First-principles data

Within PET-OMat-S+D3(BJ) (machine-learned potential), Si₂TeS₃ (#8) is found to have a highest zone-centre vibration of the computed cell of 575.4 cm⁻¹.
CaIn3 (Pm-3m) was studied in r²SCAN, where its volume equals 25.7 Å³/atom.
Within HSE06, CuGa3P2S2 (P-4m2) is found to have a density of 4.202 g/cm³, a mean distance to the nearest neighbour of 2.336 Å, a lattice constant a of 3.815 Å, a lattice constant c of 10.83 Å and a mean distance from the S site to its 4 nearest neighbours of 2.327 Å.
CsRbCaClI₃ (#44) was studied in PET-MAD-S 1.6 (machine-learned potential), where its formation energy equals -2.10 eV/atom.
Within sX-LDA, NaKSe (#216) is found to have a calculated smallest direct gap of 2.422 eV.
In₂AlAs₂N (#44) was studied in PBEsol, where its bulk modulus equals 80 GPa.
Cu3Au-type PdCu₃ (external pressure of 4.5 GPa) was studied in PET-MAD-S 1.6 (machine-learned potential), where its volume equals 12.0 Å³/atom. Experimentally, PdCu3 (Pm-3m) at ambient pressure has a volume of 12.56 Å³/atom (diffraction).
PdNiSn4 (P4/mmm) (at 6 GPa) was studied in r2SCAN+rVV10, where its volume equals 20.0 Å³/atom.
Mg₄AgAl (#97) was studied in PBEsol, where its phonon-limited resistivity at 300 K equals 9.7 μΩ cm.
MoO3 (P63) was studied in MS0, where its volume equals 12.4 Å³/atom. Measurements on MoO3 (Pnma) find a volume of 12.69 Å³/atom (diffraction).
Cd₂Zn₃Se₃Te₂ (#160) (ε_biax = +1% in the (11-20) plane) was studied in r²SCAN, where its lattice constant a equals 4.276 Å, its lattice constant c equals 53.11 Å, its density equals 5.460 g/cm³, its mean distance to the nearest neighbour equals 2.564 Å, its shortest distance from Te to its first shell of neighbours equals 2.629 Å and its longest distance from Te to its first shell of neighbours equals 2.817 Å.
Within PBEsol, SrPb₂SnTe₄ (#123) is found to have a hole mass (harmonic mean over directions) of 0.135 m_e, a shear modulus (Hill average) of 23.95 GPa, a Young's modulus (Hill average) of 60.42 GPa, an elastic constant C11 of 77.04 GPa and an elastic constant C12 of 46.10 GPa.